At the vdW-DF-C09 level, trigonal GaIn₂Se₄ (P3m1, no. 156) shows a V/N of 27.9 A^3/atom.

At the DFT (LDA) level, tetragonal LiKTe (P4/nmm, no. 129) shows a V/N of 27.4 A^3/atom. Experiment gives it a volume of 30.12 Å³/atom (diffraction).